DFT results

Compound  Space group  Theory  Remark  Result  lab value
hexagonal Ho(0001)/hexagonal Er(0001) interface  -  r2SCAN+rVV10  -  work of separation W_sep 2.68 J/m2; shortest distance across the interface 3.46 Å; work function difference (film minus the substrate) -0.00123 eV  -
cubic GeTe(111)/InSe(0001) [P6₃/mmc]  -  r2SCAN+rVV10 with HSE06 band edges  -  valence band step from the substrate to the film 1.27 eV; conduction band step from the substrate to the film 0.426 eV  -
P63/mmc Ta2AlC(0001) on I-42d MgSiAs2(110)  -  r2SCAN+rVV10  -  shortest distance across the interface 2.49 Å; interface dipole barrier 0.946 eV  -
P63/mmc Ru(10-10) on Fd-3m C(111), fit 3  -  r2SCAN+rVV10 with HSE06 band edges  this method failed a lab check: a barrier's change between two metals on one substrate  n-type Schottky barrier 4.23 eV; p-type Schottky barrier 1.08 eV  -
hexagonal MnTe(112̄0)/cubic BeS(110) interface, lattice match 2  -  r2SCAN+rVV10  -  work of separation W_sep 0.418 J/m2; shortest distance across the interface 2.50 Å; interface dipole barrier 0.0825 eV  -
cubic Al(110)/cubic MgAl₂O₄(110)  -  r2SCAN+rVV10 with HSE06 band edges  this method failed a lab check: a barrier's change between two metals on one substrate  n-type Schottky barrier 2.90 eV; p-type Schottky barrier 4.37 eV  -
Fm-3m NbN(100) on Ia-3 Mg3P2(100)  -  r2SCAN+rVV10 with HSE06 band edges  this method failed a lab check: a barrier's change between two metals on one substrate  n-type Schottky barrier 0.629 eV; p-type Schottky barrier 1.60 eV  -
hexagonal VB₂(101̄1)/orthorhombic Cu₂HgSiS₄(010) interface  -  r2SCAN+rVV10  this method failed a lab check: work of separation  work of separation W_sep 0.888 J/m2  -
cubic KNiF₃(100)/cubic Ba₂MgWO₆(100) interface  -  r2SCAN+rVV10  -  work of separation W_sep 2.40 J/m2; shortest distance across the interface 1.91 Å; interface dipole barrier 1.53 eV  -
1L-GaSe supported on graphite  -  r2SCAN+rVV10 with HSE06 band edges  this method failed a lab check: a barrier's change between two contacts, against spectra  n-type Schottky barrier 1.21 eV; p-type Schottky barrier 1.78 eV  -
P42/ncm AuBr(001) on F-43m AlSb(100), fit 2  -  r2SCAN+rVV10 with HSE06 band edges  -  valence band step from the substrate to the film -0.662 eV; conduction band step from the substrate to the film 0.287 eV  -
a-HfSiO₄–IrZr interface  -  DFT (r2SCAN)  a learned potential made the glass  Φm of the separated electrode 3.12 eV; W_sep (unrelaxed) 2.38 J/m2  -
Ga₄Bi₃As  P4̄3m  r2SCAN+rVV10  -  K0 50 GPa  -
W(110) [Im3̄m]/monoclinic Ca₃V₂O₈(112̄) interface  -  r2SCAN+rVV10  -  shortest distance across the interface 2.00 Å; interface dipole barrier 1.34 eV  -
Hf-terminated SrHfO₃(101) (orthorhombic perovskite structure) covered by Ag(111)  -  r2SCAN+rVV10 with HSE06 band edges  -  n-type Schottky barrier 2.69 eV  -
cubic VRh₃(100)/orthorhombic Bi₂TeO₆(010) interface  -  r2SCAN+rVV10  this method failed a lab check: work of separation  work of separation W_sep 3.66 J/m2  -
cubic MgO(100)/tetragonal SrS₂(001), lattice match 2  -  r2SCAN+rVV10 with HSE06 band edges  -  valence band step from the substrate to the film -0.0995 eV; conduction band step from the substrate to the film 4.22 eV  -
Fm-3m CaS(100) on P4/nmm NdSF(001)  -  r2SCAN+rVV10 with HSE06 band edges  4f levels left out  valence band step from the substrate to the film 0.0157 eV; conduction band step from the substrate to the film 1.36 eV  -
SrFI/MoO₃ bilayer  -  r2SCAN+rVV10 with HSE06 band edges  unreliable, as it has next to no gap; this method failed a lab check: barrier for holes  valence band step from the top layer to the bottom layer -2.35 eV  -
α-BiNbO₄ (001) surface  -  DFT (r2SCAN)  -  surface energy σ 0.80 J/m2  -
orthorhombic LaLuO₃(100)/cubic GaAs(110) interface  -  r2SCAN+rVV10  -  work of separation W_sep 1.41 J/m2; shortest distance across the interface 1.89 Å; interface dipole barrier -1.16 eV  -
ZrCu₂Zn  Fm3̄m  DFT (r2SCAN)  -  volume per atom 14.6 Å³/atom  volume 14.75 Å³/atom (diffraction)
ScOBr/Cu₂WS₄ bilayer  -  r2SCAN+rVV10 with HSE06 band edges  this method failed a lab check: barrier for holes  valence band step from the top layer to the bottom layer 1.73 eV  -
MoSTe/BiITe bilayer  -  r2SCAN+rVV10 with HSE06 band edges  this method failed a lab check: barrier for holes  valence band step from the top layer to the bottom layer -0.975 eV  -
rhombohedral BaTiO₃(112̄0)/cubic Ge(110)  -  r2SCAN+rVV10 with HSE06 band edges  -  valence band step from the substrate to the film -3.73 eV; conduction band step from the substrate to the film -0.730 eV  the interface of Ge with BaTiO3: conduction band offset 0.1 eV (in size, approximate; epitaxial a-axis film on Ge with half-monolayer Sr template)
orthorhombic ZrSi₂(010)/hexagonal BeO(101̄0)  -  r2SCAN+rVV10 with HSE06 band edges  this method failed a lab check: a barrier's change between two metals on one substrate  n-type Schottky barrier 4.38 eV; p-type Schottky barrier 5.22 eV  -
WZn on amorphous HfO2  -  r2SCAN with HSE06 band edges  a learned potential made the glass; doubtful  p-type Schottky barrier 4.01 eV  -
cubic Pt(100)/monoclinic TaON(111) interface  -  r2SCAN+rVV10  this method failed a lab check: work of separation  work of separation W_sep 2.09 J/m2  -
R-3m NaRhO2(0001) on P63mc AlN(0001)A  -  r2SCAN+rVV10 with HSE06 band edges  -  valence band step from the substrate to the film 0.206 eV; conduction band step from the substrate to the film -2.19 eV  -
cubic ScAl₃(100)/TiO₂(100) [P4₂/mnm] interface  -  r2SCAN+rVV10  -  shortest distance across the interface 1.85 Å; interface dipole barrier -1.75 eV  -
tetragonal NbGa₃(101)/cubic Cu(110) interface, lattice match 3  -  r2SCAN+rVV10  -  work of separation W_sep 3.32 J/m2; shortest distance across the interface 2.29 Å; work function difference (film minus the substrate) 0.00952 eV  -
HfS2 on Mo0.5W0.5Se2  -  r2SCAN+rVV10 with HSE06 band edges  -  conduction band step from the bottom layer to the top layer -1.16 eV  -